First-principles data

formula; space group; theory; cell volume per atom [A^3/atom]; experiment
TmNi2B2C; I4/mmm; DFT-r2SCAN; 10.5; -
orthorhombic perovskite SmFeO₃; -; revTPSS; 11.6; volume = 11.64 Å³/atom (296 K, diffraction)